Computed values

Ba2YCu4O8 [Cmmm] by HSE06+D3 -> spin contribution to the Cu magnetic moment 0.68 Bohr magnetons
Cs2CuCl4 [Pnma] by HSE06+D3 -> spin contribution to the Cu magnetic moment 0.67 Bohr magnetons
monoclinic BaCuB2O5 [C2] by HSE06 -> spin contribution to the Cu magnetic moment 0.75 Bohr magnetons
Cu2O(SO4) [C2/m] by vdW-DF-cx -> spin contribution to the Cu magnetic moment 0.49 Bohr magnetons [measured: ordered moment = 0.86 μB (monoclinic dolerophanite, for Cu, 1.5 K, neutron powder diffraction)]
tolbachite (copper(II) chloride) by revPBE -> spin contribution to the Cu magnetic moment 0.48 Bohr magnetons [measured: ordered moment = 0.5 μB (for Cu, at 2 K, by neutron diffraction, on a powder)]